Simulation summary

Calculations on Cu4Al in P2_13, No. 198 (+3% biaxial strain in the (001) plane) with vdW-DF3-opt2 yield a calculated Eg of 0.00 eV.
Calculations on Ag3InSnBi in R3, No. 146 with HSE06 yield a calculated Eg of 0.00 eV.
Calculations on CaSc2O4 in Pnma, No. 62 (at 20 GPa) with BEEF-vdW yield a calculated Eg of 3.53 eV.
Calculations on Ba2HfZrSb4 in P2/m with HSE06 yield a calculated Eg of 0.00 eV.
With HSE06, we obtain for Sn6N6TeS2 in P-31m, No. 162 a calculated Eg of 0.00 eV.
Calculations on C8H6Br4 in P-1, No. 2 (at 2 GPa) with HSE06+D3 yield a calculated Eg of 3.96 eV.
Calculations on AgSi2Sb2As in Cc, No. 9 (on the lattice of AgSi2Bi2As) with r2SCAN yield a calculated Eg of 0.00 eV.
With HSE06, we obtain for B6P5As in Cm, No. 8 (+3.38% shear strain between [001] and [010]) a calculated Eg of 1.57 eV.
With HSE06, we obtain for ordered TiS0.5Se1.5 in Cm, No. 8 a calculated Eg of 0.43 eV.
With HSE06, we obtain for Ti2SiMoC4 in P3m1, No. 156 (-1% biaxial strain in the (0001) plane) a calculated Eg of 0.00 eV.
With HSE06, we obtain for ordered Zr0.5Ti0.5O2 in I4_1md, No. 109 (at 9 GPa) a calculated Eg of 4.02 eV. Experiment gives Zr0.5Ti0.5O2 (alloy, Pbcn) at ambient pressure a band gap of 3.65 eV (diffuse reflectance at room temperature).
Calculations on Pb3ZnSTe3 in R3m, No. 160 (on the lattice of Hg3ZnSTe3) with r2SCAN yield a calculated Eg of 0.00 eV.
With PBEsol, we obtain for Ba2Rh2Zn in R-3m, No. 166 (+1.6% biaxial strain in the (10-10) plane, other dimensions held) a calculated Eg of 0.00 eV.
Calculations on ZnO in P3m1, No. 156 (+1.2% biaxial strain in the (0001) plane) with HSE06 yield a calculated Eg of 2.44 eV. In experiments on unstrained ZnO (hexagonal), the band gap is 3.3 eV (4 K, direct).
Calculations on Ge4Se3Te in R3m with EV93 yield a calculated Eg of 0.56 eV.
With GW (G₀W₀@HSE06), we obtain for Cs2KHS2O8 in C2/m (on the lattice of Cs2KHSe2O8) a calculated Eg of 8.47 eV.
Calculations on ordered BaAl1.5Ga0.5Se4 in Pm, No. 6 with rSCAN yield a calculated Eg of 3.05 eV.
Calculations on C3HClTe3 in P2_1/c, No. 14 (at 4 GPa) with r2SCAN+D3(BJ) yield a calculated Eg of 0.72 eV.
Calculations on ordered Ta0.75Nb0.25N in Imm2, No. 44 with r2SCAN yield a calculated Eg of 0.00 eV.
Calculations on Li2MnSiSe4 in I-42m, No. 121 (+1.5% biaxial strain in the (001) plane) with AM05 yield a calculated Eg of 1.26 eV.
Calculations on ScSe2 in Pmmn, No. 59 with HSE06 (remark: doubtful: the cell's symmetry or starting geometry may have kept it from a lower structure) yield a calculated Eg of 0.00 eV.
With HSE06, we obtain for V7Cu in Im-3m, No. 229 a calculated Eg of 0.00 eV.
Calculations on Cs2AuBi in Cmcm, No. 63 (+1.5% biaxial strain in the (100) plane) with M11 yield a calculated Eg of 4.92 eV.
With LDA (VWN), we obtain for Pd5SnTe2 in I4/mmm, No. 139 a calculated Eg of 0.00 eV.
With HISS, we obtain for Ba2Li6In in P-3m1, No. 164 a calculated Eg of 0.00 eV.
Calculations on beta-MoGe2 in I4/mmm with PBEsol+DMFT yield a calculated Eg of 0.00 eV. In experiments on MoGe2 (phase not stated), the band gap is 0 eV (metallic, no gap).
With B3LYP, we obtain for YAlCl6 in C2 (+2% biaxial strain in the (001) plane, other dimensions held) a calculated Eg of 6.14 eV.
With PBEsol+D3(BJ), we obtain for CsH in Fm-3m (on the lattice of RbH) a calculated Eg of 1.59 eV.
Calculations on IBr3 in P-1, No. 2 (at 1 GPa) with DD-r2SCANH yield a calculated Eg of 2.22 eV.
Calculations on ordered InP0.4As0.6 in I-4m2, No. 119 (-0.8% biaxial strain in the (110) plane) with HSE06 yield a calculated Eg of 0.79 eV. As measured, InP0.4As0.6 (alloy, F-43m) has a band gap of 0.79 eV (film, 77 K, photoluminescence).
Calculations on ordered ZnS0.5Te0.5 in R3m, No. 160 with HSE06 yield a calculated Eg of 1.26 eV. Experimentally, ZnS0.5Te0.5 (alloy) has a band gap of 2.36 eV.
With HSE06, we obtain for TiCu2Ga in Fm-3m, No. 225 a calculated Eg of 0.00 eV.